Simulation summary

According to r2SCAN+rVV10, Cl6I2Li3Pa in C2/m has a computed direct band gap of 1.07 eV and a computed band gap in the presence of spin-orbit coupling of 0.76 eV.
According to HSE06, C10H8CuN2O6V2 in P-1 has a computed direct band gap of 3.46 eV.
At the HSE06 level, NiO24P6Zr4 in Pc shows a computed direct band gap of 4.70 eV.
According to HSE06, C6H8AgN3O2 in P2_1 has a computed direct band gap of 5.27 eV and a computed band gap in the presence of spin-orbit coupling of 5.25 eV.
At the r2SCAN+U level, CoO6SrW in C2 shows a computed direct band gap of 2.01 eV and a computed band gap in the presence of spin-orbit coupling of 1.91 eV.
At the HSE06 level, cubic double perovskite Ba2O6RuY shows a computed direct band gap of 2.38 eV.
At the r2SCAN+U level, CoLa2MnO6 in C2/m shows a computed direct band gap of 2.08 eV.
At the HSE06 level, LiPa8S17 in C2/m shows a computed direct band gap of 0.49 eV.
At the HSE06 level, LiPtSnY in F-43m shows a computed direct band gap of 1.63 eV, a computed band gap in the presence of spin-orbit coupling of 1.01 eV and a computed lowest direct bandgap including spin-orbit interaction of 1.53 eV.
At the r2SCAN level, Ba2NbO6Pr in P2_1/c (remark: 4f levels left out) shows a computed direct band gap of 3.61 eV.
At the HSE06 level, C12H14N2O3S3 in P-1 shows a computed direct band gap of 3.46 eV and a computed band gap in the presence of spin-orbit coupling of 3.40 eV.
According to GW (G0W0@r2SCAN), BaOSZn in Cmcm has a computed direct band gap of 4.19 eV, a quasiparticle weight at the valence band maximum of 0.78, a quasiparticle residue at the bottom of the conduction band of 0.83, a computed band gap in the presence of spin-orbit coupling of 3.98 eV and a computed lowest direct bandgap including spin-orbit interaction of 4.19 eV. As measured, it has a band gap of 3.9 eV (powder, diffuse reflectance).